Computed values

When SrY2O4 (Pnma) is measured, the band gap is 6.1 eV (vacuum-ultraviolet reflectance) and the density is 5.28 g/cm³ (ceramic, 298 K, bulk density of sintered sample, 98.8% dense).
Task: estimate the DFT-HSE06 result for CaFe2O4-type strontium yttrate.
Answer: computed direct band gap 5.33 eV, density ρ 5.36 g/cm3 and E_compound − E_competing phases 1 meV atom⁻¹

Task: estimate the DFT-HSE06 result for Ba3ZnO4 [R-3c].
Answer: computed direct band gap 3.49 eV, computed energy gap including spin-orbit interaction 3.45 eV, density ρ 6.04 g/cm3 and E_compound − E_competing phases 34 meV atom⁻¹

Q: What does DFT-HSE06 give for Cu2Ga2Te3Se [C2]?
A: The computed direct band gap is 1.28 eV.

Task: estimate the DFT-HSE06 result for Ba2La2O5 [P21/c].
Answer: computed direct band gap 5.33 eV, density ρ 6.44 g/cm3 and E_compound − E_competing phases 14 meV atom⁻¹

Task: estimate the DFT-HSE06 result for BaCdO2 [Pnma, No. 62].
Answer: computed direct band gap 2.36 eV

Task: estimate the HSE06+D3 result for Sb4Te3S3 [Pmc2_1, No. 26].
Answer: computed direct band gap 1.31 eV, computed energy gap including spin-orbit interaction 1.07 eV, density ρ 5.78 g/cm3 and E_compound − E_competing phases 48 meV atom⁻¹

Q: What does DFT-HSE06 give for Mg3HgTe4 [P-43m, No. 215]?
A: The computed direct band gap is 1.97 eV, the density ρ is 4.77 g/cm3 and the E_compound − E_competing phases is 8 meV atom⁻¹.

In experiments on CdZn3Se4 (alloy, F-43m), the band gap is 2.46 eV (film, 15 K, photoluminescence).
Task: estimate the r2SCAN+rVV10 result for CdZn3Se4 [P-43m, No. 215].
Answer: computed direct band gap 1.56 eV

Task: estimate the DFT-HSE06 result for Ca3UO6 [P21/c].
Answer: computed direct band gap 4.11 eV

Q: What does DFT-HSE06 give for BeZnSi2P4 [I-42m]?
A: The computed direct band gap is 1.54 eV, the density ρ is 2.99 g/cm3 and the E_compound − E_competing phases is 32 meV atom⁻¹.

Q: What does DFT-HSE06 give for Cs3SbS3 [P2_13, No. 198]?
A: The computed direct band gap is 3.60 eV and the computed energy gap including spin-orbit interaction is 3.49 eV.

Q: What does HSEsol give for LaAgF4 [P4/mmm, No. 123]?
A: The computed direct band gap is 4.72 eV, the density ρ is 5.72 g/cm3 and the E_compound − E_competing phases is 34 meV atom⁻¹.

Q: What does DFT-HSE06 give for Te4O9 [R-3, No. 148]?
A: The computed direct band gap is 3.76 eV and the computed energy gap including spin-orbit interaction is 3.56 eV.

Q: What does DFT-HSE06 give for Mg2Cd3TeS4 [I-4m2, No. 119]?
A: The computed direct band gap is 1.91 eV.

Task: estimate the DFT-HSE06 result for Li2TiF6 [P42/mnm].
Answer: computed direct band gap 6.90 eV, density ρ 3.01 g/cm3 and E_compound − E_competing phases -33 meV atom⁻¹

Q: What does HSE06+D3 give for K4ZnP2 [R-3m, No. 166]?
A: The computed direct band gap is 1.88 eV, the density ρ is 2.10 g/cm3 and the E_compound − E_competing phases is 5 meV atom⁻¹.